{"compound": "SnI2", "space_group": "C2/m", "method": "r2SCAN+rVV10", "calculated E_g^dir [eV]": 2.02, "calculated E_g (with SOC) [eV]": 1.67, "experimental value": "band gap 2.4 eV; SnI2 (layered 2H-PbI2 type (1T) monolayer, P-3m1): band gap 2.94 eV (monolayer, film, scanning tunnelling spectroscopy)"}